DFT results

Compound & Space group & Case & Theory & Volume [Å³ per atom] & experiment \\
\hline
cesium silver indium chloride double perovskite & Fm-3m & - & revPBE & 32.2 & volume 28.68 Å³/atom (213 K, diffraction) \\
fluorite-type PtGa2 & Fm-3m & - & rSCAN & 17.4 & volume 17.21 Å³/atom (diffraction) \\
In3Ga2AlP6 & Cm & uniaxially strained by -1% along [100] & DFT (r2SCAN) & 22.8 & - \\
Ta2W3C2N3 & P3m1 & +0.5% biaxial strain in the (0001) plane & DFT (PBEsol) & 10.5 & - \\